Crystal  Space group  Case  lab value  Theory  Remark  ω_max(Γ) [cm-1]
half-Heusler lithium zinc phosphide  -  using the LiZnAs cell parameters  unstrained LiZnP (F-43m): highest zone-centre phonon = 363 cm⁻¹ (Raman scattering)  MACE-MPA-0 (machine-learned potential)  without LO-TO splitting  276
tetragonal Th2In  No. 140  -  -  r²SCAN  without LO-TO splitting  159
tetragonal HfZrO4 (HZO)  No. 115  uniaxially strained by -0.5% along [001]  -  GGA-PBE  without LO-TO splitting  642
orthorhombic WMoSe4  No. 59  uniaxially strained by -1% along [010]  -  MACE-MPA-0+D3(BJ) (machine-learned potential)  without LO-TO splitting  322
tetragonal Fe5Co4Pd  No. 83  -  -  EAM (force field)  without LO-TO splitting  294
rhombohedral InAlPAs  No. 160  -  -  MACE-MPA-0 (machine-learned potential)  without LO-TO splitting  407
trigonal Mg2CdZnO4  No. 156  +4.5% [1-100]/[0001] shear strain  -  GGA-PBEsol  without LO-TO splitting  620
trigonal Sn3N4 (tin nitride)  No. 159  -  -  MACE-MPA-0 (machine-learned potential)  without LO-TO splitting  698